Calculations on WC-type TaC in P-6m2 with PET-OMAD-S (machine-learned potential) yield a volume of 11.3 Å^3/atom. Measurements on TaC (Fm-3m) find a volume of 11.04 Å³/atom (diffraction).
Calculations on In2GaAlSb4 in Pmm2 with PET-OMat-S (machine-learned potential) yield a volume of 33.2 Å^3/atom.
With PBEsol, we obtain for In$_{2}$NAs in P3m1, No. 156 a volume of 21.3 Å^3/atom.
With PBE, we obtain for In$_{2}$Bi in P6$_{3}$/mmc, No. 194 (remark: doubtful: the k-mesh, or the interpolation on it, may be too coarse) a volume of 29.8 Å^3/atom.
Calculations on AlGaO3 in R-3 with MACE-MPA-0 (machine-learned potential) yield a volume of 10.0 Å^3/atom.
Calculations on Sn3SSe5 in P31m with LDA yield a volume of 24.4 Å^3/atom.
Calculations on L10 MnGa with PBEsol yield a volume of 12.9 Å^3/atom.
Calculations on TiCu in P-6m2 with PET-MAD-S 1.6 (machine-learned potential) yield a volume of 14.0 Å^3/atom. Experimentally, TiCu (P4/mmm) has a volume of 14.08 Å³/atom (diffraction).
With r2SCAN, we obtain for NbTiO$_{4}$ in Cmmm, No. 65 a volume of 11.1 Å^3/atom.
Calculations on Ni2In3 in P-3m1 with PET-OMat-S (machine-learned potential) yield a volume of 18.2 Å^3/atom. Measurements on it find a volume of 17.65 Å³/atom (diffraction).
With PBE, we obtain for Cd2Zn3S4Te in R3m a volume of 24.2 Å^3/atom.
With PET-OMat-S (machine-learned potential), we obtain for LiLaIn$_{6}$ in P4/mmm, No. 123 a volume of 25.7 Å^3/atom.
Calculations on WMo$_{3}$Te$_{2}$S$_{6}$ in Pm, No. 6 with rev-vdW-DF2 yield a volume of 19.9 Å^3/atom.
Calculations on LN-type ZnSnO$_{3}$ with PBE yield a volume of 11.7 Å^3/atom.
Calculations on TaNbAl$_{6}$ in C2/m, No. 12 with MACE-MPA-0 (machine-learned potential) yield a volume of 15.3 Å^3/atom.
Calculations on hexagonal TaSi$_{2}$ with PBEsol yield a volume of 14.4 Å^3/atom. As measured, it has a volume of 14.47 Å³/atom (diffraction).